{"compound": "orthorhombic ordered Hf₀.₅Zr₀.₅Pd₂", "space_group": "Cmmm", "method": "GGA-PBEsol", "D(E) averaged from about 0.4 eV below to about 0.4 eV above E_F [states/eV per atom]": 0.554, "highest zone-center phonon frequency of the computed cell [cm-1]": 198.3, "energy of mixing ΔE_mix (reference states: HfPd₂ and ZrPd₂, both in space group I4/mmm) [meV per atom]": -0.033}
{"compound": "tetragonal MnPtNi₂", "space_group": "I4̄m2", "method": "TASK", "D(E) averaged from about 0.4 eV below to about 0.4 eV above E_F [states/eV per atom]": 0.832, "spin polarization near the Fermi level [%]": -64.75, "highest spin magnetic moment among all atomic sites [μ_B]": 4.043}
{"compound": "cubic LaFeO₃", "method": "r²SCAN+rVV10", "D(E) averaged from about 0.4 eV below to about 0.4 eV above E_F [states/eV per atom]": 0.316, "spin polarization near the Fermi level [%]": -39.79, "highest spin magnetic moment among all atomic sites [μ_B]": 3.527, "expt.": "LaFeO3 (Pnma): ordered moment = 3.77 μB (powder, for Fe, time-of-flight neutron diffraction)"}
{"compound": "Cu3AsSe2S2", "space_group": "Cmm2", "method": "r²SCAN-L", "D(E) averaged from about 0.4 eV below to about 0.4 eV above E_F [states/eV per atom]": 0.487, "energy of mixing ΔE_mix (reference states: Cu₃AsS₄ and Cu₃AsSe₄, both in space group P4̄3m) [meV per atom]": 5.970}
{"compound": "monoclinic Hf₂ZrTi₃N₆", "space_group": "C2/m", "method": "GGA-PBEsol", "D(E) averaged from about 0.4 eV below to about 0.4 eV above E_F [states/eV per atom]": 0.381}
{"compound": "monoclinic GaAl₆Sb₃As₄", "space_group": "C2/m", "method": "GGA-PBEsol", "D(E) averaged from about 0.4 eV below to about 0.4 eV above E_F [states/eV per atom]": 0.360, "G_Hill [GPa]": 28.09, "VRH Young's modulus [GPa]": 74.80, "Poisson's ratio (Hill)": 0.331, "isotropic aggregate V_P [km s⁻¹]": 4.608, "shear sound speed (polycrystalline) [km s⁻¹]": 2.314}
{"compound": "MgSc3Fe2", "space_group": "P4/mmm", "method": "GGA-PBEsol", "remark": "doubtful: two programs disagree under PBEsol", "D(E) averaged from about 0.4 eV below to about 0.4 eV above E_F [states/eV per atom]": 1.093}
{"compound": "cubic Mn", "space_group": "Pm3̄n", "method": "PBEsol+SOC", "D(E) averaged from about 0.4 eV below to about 0.4 eV above E_F [states/eV per atom]": 1.665}
{"compound": "tetragonal TiTaC", "space_group": "I4₁md", "method": "r²SCAN+SOC", "D(E) averaged from about 0.4 eV below to about 0.4 eV above E_F [states/eV per atom]": 0.574}
{"compound": "HgBi2", "space_group": "P-3m1", "method": "GGA-PBEsol", "D(E) averaged from about 0.4 eV below to about 0.4 eV above E_F [states/eV per atom]": 0.404, "highest zone-center phonon frequency of the computed cell [cm-1]": 102.4}
{"compound": "RbIr2As2", "space_group": "I4/mmm", "method": "GGA-PBEsol", "D(E) averaged from about 0.4 eV below to about 0.4 eV above E_F [states/eV per atom]": 0.306}
{"compound": "orthorhombic La₂Ni₂O₃N", "space_group": "Fmmm", "method": "r²SCAN", "D(E) averaged from about 0.4 eV below to about 0.4 eV above E_F [states/eV per atom]": 0.288, "spin polarization near the Fermi level [%]": -24.93, "highest zone-center phonon frequency of the computed cell [cm-1]": 598.8, "highest spin magnetic moment among all atomic sites [μ_B]": 0.700}
{"compound": "monoclinic Ca₃YSc₂Pt₆", "space_group": "C2", "method": "GGA-PBEsol", "D(E) averaged from about 0.4 eV below to about 0.4 eV above E_F [states/eV per atom]": 0.499, "G_Hill [GPa]": 30.66, "VRH Young's modulus [GPa]": 82.41, "highest zone-center phonon frequency of the computed cell [cm-1]": 234.8, "energy of mixing ΔE_mix (reference states: CaYPt₂ and CaScPt₂, both in space group Amm2) [meV per atom]": 2.372, "Poisson's ratio (Hill)": 0.344}
{"compound": "Zr3AgAu5Al3", "space_group": "Imm2", "method": "GGA-PBEsol", "D(E) averaged from about 0.4 eV below to about 0.4 eV above E_F [states/eV per atom]": 0.356, "G_Hill [GPa]": 24.09, "VRH Young's modulus [GPa]": 68.49, "Poisson's ratio (Hill)": 0.422, "isotropic aggregate V_P [km s⁻¹]": 3.968, "shear sound speed (polycrystalline) [km s⁻¹]": 1.460}
{"compound": "Fe8Co2InSn", "space_group": "I4/mmm", "method": "TM", "D(E) averaged from about 0.4 eV below to about 0.4 eV above E_F [states/eV per atom]": 0.803, "spin polarization near the Fermi level [%]": -47.31, "highest spin magnetic moment among all atomic sites [μ_B]": 2.688}
{"compound": "Zr4Al5B3", "space_group": "P-6m2", "method": "GGA-PBEsol", "D(E) averaged from about 0.4 eV below to about 0.4 eV above E_F [states/eV per atom]": 0.182, "G_Hill [GPa]": 88.01, "VRH Young's modulus [GPa]": 218.2, "highest zone-center phonon frequency of the computed cell [cm-1]": 614.0, "Poisson's ratio (Hill)": 0.240, "isotropic aggregate V_P [km s⁻¹]": 7.218}
{"compound": "tetragonal ordered Hf₀.₅Zr₁.₅Pd", "space_group": "P4mm", "method": "TM", "D(E) averaged from about 0.4 eV below to about 0.4 eV above E_F [states/eV per atom]": 0.715}
{"compound": "trigonal InGa₅P₃Bi₃", "space_group": "P3m1", "method": "r²SCAN", "D(E) averaged from about 0.4 eV below to about 0.4 eV above E_F [states/eV per atom]": 0.155}
{"compound": "Au3Ga3S3Te2Se", "space_group": "P31m", "method": "LDA", "D(E) averaged from about 0.4 eV below to about 0.4 eV above E_F [states/eV per atom]": 0.371}
{"compound": "rock-salt SbAl", "space_group": "Fm-3m", "method": "SCAN", "D(E) averaged from about 0.4 eV below to about 0.4 eV above E_F [states/eV per atom]": 0.476}
{"compound": "tetragonal TiRhAg₂Al₈", "space_group": "P422", "system": "on the lattice of TiRhCu2Al8", "method": "r²SCAN", "D(E) averaged from about 0.4 eV below to about 0.4 eV above E_F [states/eV per atom]": 0.428}
{"compound": "MoS3", "space_group": "Imma", "method": "GGA-PBEsol", "D(E) averaged from about 0.4 eV below to about 0.4 eV above E_F [states/eV per atom]": 0.628, "highest zone-center phonon frequency of the computed cell [cm-1]": 462.1}
{"compound": "ScIn3Bi2O4", "space_group": "Amm2", "method": "LDA", "D(E) averaged from about 0.4 eV below to about 0.4 eV above E_F [states/eV per atom]": 0.244}
{"compound": "tetragonal TaNb₆VSe₄", "space_group": "I4mm", "method": "HSE03+SOC", "D(E) averaged from about 0.4 eV below to about 0.4 eV above E_F [states/eV per atom]": 0.488}
{"compound": "CaMg3Sc2Ag6", "space_group": "I4mm", "method": "r²SCAN", "D(E) averaged from about 0.4 eV below to about 0.4 eV above E_F [states/eV per atom]": 0.493, "highest zone-center phonon frequency of the computed cell [cm-1]": 231.1, "energy of mixing ΔE_mix (reference states: Ca₂ScAg₃ and Mg₂ScAg₃, both in space group P4/mmm) [meV per atom]": 11.97}
{"compound": "tetragonal RuSn₂", "space_group": "I4/mcm", "method": "HSE06", "D(E) averaged from about 0.4 eV below to about 0.4 eV above E_F [states/eV per atom]": 0.460}
{"compound": "rhombohedral ordered LaAs₀.₅Sb₀.₅", "space_group": "R3̄m", "method": "r²SCAN", "D(E) averaged from about 0.4 eV below to about 0.4 eV above E_F [states/eV per atom]": 0.121}
{"compound": "tetragonal MnIr₃", "space_group": "P4/mmm", "system": "+0.75% biaxial strain in the (110) plane", "method": "MS1", "remark": "not the ground state", "D(E) averaged from about 0.4 eV below to about 0.4 eV above E_F [states/eV per atom]": 0.949, "highest spin magnetic moment among all atomic sites [μ_B]": 3.067}
{"compound": "La2Au", "space_group": "Pnnm", "system": "on the lattice of La2Ir", "method": "WC", "D(E) averaged from about 0.4 eV below to about 0.4 eV above E_F [states/eV per atom]": 1.602}
{"compound": "monoclinic NiCu₄", "space_group": "C2/m", "method": "r²SCAN", "D(E) averaged from about 0.4 eV below to about 0.4 eV above E_F [states/eV per atom]": 0.523}
{"compound": "tetragonal ordered BaMg₀.₂₅Zn₀.₇₅Ge", "space_group": "I4̄2m", "method": "GGA-PBEsol", "D(E) averaged from about 0.4 eV below to about 0.4 eV above E_F [states/eV per atom]": 0.206, "G_Hill [GPa]": 24.81, "VRH Young's modulus [GPa]": 60.48, "highest zone-center phonon frequency of the computed cell [cm-1]": 264.1, "energy of mixing ΔE_mix (reference states: BaMgGe and BaZnGe, both in space group P4/nmm) [meV per atom]": 9.791, "Poisson's ratio (Hill)": 0.219}
{"compound": "trigonal ordered HfS₀.₇₅Se₀.₇₅Te₀.₅", "space_group": "P3m1", "method": "r²SCAN+rVV10", "D(E) averaged from about 0.4 eV below to about 0.4 eV above E_F [states/eV per atom]": 0.206}